GFN1-xTB (tight binding) gives TiO₂-II (Pbcn, orthorhombic) (+2% biaxial strain in the (100) plane, other dimensions held) (remark: doubtful) an average electron effective mass of 4.43 m_e. In experiments on unstrained TiO2 (anatase, I41/amd), the electron mass is 1 m_e (approximate).
MACE-MPA-0 (machine-learned potential) gives Pd4GeSi (P-6m2) a minimum optical phonon frequency ω_min at the Γ point (imaginary modes negative) of -96.62 1/cm.
GGA-PBEsol predicts that cerussite (PbCO₃) (Pnma, orthorhombic) has an average electron effective mass of 0.64 m_e.
r²SCAN predicts that Cs₂TeI₆ (Fm3̄m, cubic) has an average volume per atom of 46.7 Å3/atom.
GGA-PBE gives FeCo₂Ni (P3m1, trigonal) a calculated energy band gap of 0.00 eV.
HSE06@PBE predicts that Cd₂ZnSSe₂ (Cm, monoclinic) has a calculated energy band gap of 1.62 eV.
GGA-PBEsol gives GeZr₃C₃Sn (P3m1, trigonal) (at 6 GPa) an electronic DOS in a window of about ±0.2 eV centered on the Fermi energy of 0.145 states/eV per atom.
PET-OMat-S+D3(BJ) (machine-learned potential) gives B3 BeS an average volume per atom of 14.0 Å3/atom.
rigid-ion Morse (force field) gives SnZr₂O₆ (C2, monoclinic) (remark: doubtful) a G_H of 7.90 GPa, a Young's modulus E in the Hill approximation of 22.89 GPa, a polycrystalline Poisson's ratio ν (Hill average) of 0.449, a polycrystalline longitudinal elastic wave velocity v_l of 5.578 km s⁻¹, a transverse wave speed c_T in a polycrystalline solid of 1.690 km s⁻¹ and an elastic Debye temperature θ_D of 192.3 K.
GGA-PBE predicts that InGa3Te2Se2 (P3m1) (at 4 GPa) (remark: doubtful: the gap is so narrow that the bands may be crossed or inverted) has a calculated smallest direct gap of 0.129 eV.
GGA-PBEsol gives IrCo₃ (Cmmm, orthorhombic) (-3% biaxial strain in the (001) plane) a distance from iridium to the furthest atom in its first coordination sphere of 2.612 Å and an ε_⊥ (normal to the (001) plane) of 1.976 %.
GGA-PBEsol gives a 2D sheet of SnCdSe₂ (+1.5% uniaxial strain along a shortest lattice vector) an average electron effective mass of 0.31 m_e.
GGA-PBEsol predicts that NbMoAs4 (Cm) (+2.4% uniaxial strain along [010], other dimensions held) has an electronic DOS in a window of about ±0.2 eV centered on the Fermi energy of 0.491 states/eV per atom, an E_strain of 6.501 meV/atom and a σ_uniaxial (tensile > 0) of 4.593 GPa.
GGA-PBE predicts that GaAlAsSb (P3m1) (+1.2% uniaxial strain along [1-100]) has an a-axis lattice constant of 4.266 Å, a c-axis lattice parameter of 6.956 Å, a density ρ of 4.480 g/cc, a nearest-neighbor distance averaged over all atoms of 2.551 Å, a minimum first-shell distance around As of 2.497 Å and a distance from arsenic to the furthest atom in its first coordination sphere of 2.585 Å.
PW91 predicts that FeZn₁₃ (C2/m, monoclinic) has an electronic DOS in a window of about ±0.4 eV centered on the Fermi energy of 0.291 states/eV per atom.
GGA-PBEsol gives BaCaVO4 (I4mm) (-1.5% biaxial strain in the (100) plane) a spin polarization near the Fermi level of 83.34 %, a maximum local spin moment of 0.724 Bohr magnetons, an E_strain of 4.583 meV/atom and a direction-averaged in-plane stress σ_ip (positive for tension) of -3.583 GPa.
LDA predicts that Co₄HfAl₃ (Im3̄m, cubic) (remark: doubtful) has an E_f of -0.59 eV per atom.
LDA gives FePd (P6₃/mmc, hexagonal) (+2% biaxial strain in the (0001) plane) a net spin moment of 1.58 μB per atom. In experiments on unstrained FePd (disordered fcc, Fm-3m), the saturation moment per atom is 1.5 μB (298 K, atomically disordered).
GGA-PBEsol predicts that CoNiAl₂ (Pm, monoclinic) (+1.6% biaxial strain in the (001) plane) has an a-axis lattice constant of 4.379 Å, a lattice parameter b of 2.811 Å, a c-axis lattice parameter of 8.027 Å, a density ρ of 5.790 g/cc, a nearest-neighbor distance averaged over all atoms of 2.420 Å and a minimum first-shell distance around Co of 2.354 Å.
r²SCAN predicts that Sr₂SnS₄ (Ama2, orthorhombic) has an average electron effective mass of 0.47 m_e.
GGA-PBE predicts that Mg₂NbO₄ (Imma, orthorhombic) (remark: doubtful) has an electronic DOS in a window of about ±0.4 eV centered on the Fermi energy of 0.168 states/eV per atom.
GGA-PBEsol gives MgZnO₂ (Pmmn, orthorhombic) (+2% biaxial strain in the (010) plane) an average volume per atom of 9.8 Å3/atom.
GGA-PBEsol predicts that CaMg₂Bi₂ (P3̄m1, trigonal) (-4.5% uniaxial strain along [11-20], other dimensions held) has an E_strain of 15.21 meV/atom and a σ_uniaxial (tensile > 0) of -3.653 GPa.
HSE gives CsPbClBr₂ (P4/mmm, tetragonal) (at 0.5 GPa) a calculated smallest direct gap of 2.473 eV. Experimentally, CsPbClBr2 (alloy, Pnma) at ambient pressure has a band gap of 2.59 eV.